In the lab, CeCr2Al20 (Fd-3m) shows a volume of 16.54 Å³/atom (298 K, diffraction). Within DFT (r2SCAN), CeCr₂Al₂₀ [Fd-3m] is found to have a V/N of 16.1 Å³/atom. Within DFT (r2SCAN), Ga₂SeS₂ [Cc] is found to have a V/N of 23.1 Å³/atom. Within DFT (r2SCAN), La₃Ni₃Ga [Cmcm] is found to have a V/N of 21.2 Å³/atom. LiY₅S₆ [C2/m] was studied in DFT (r2SCAN), where its V/N equals 20.8 Å³/atom.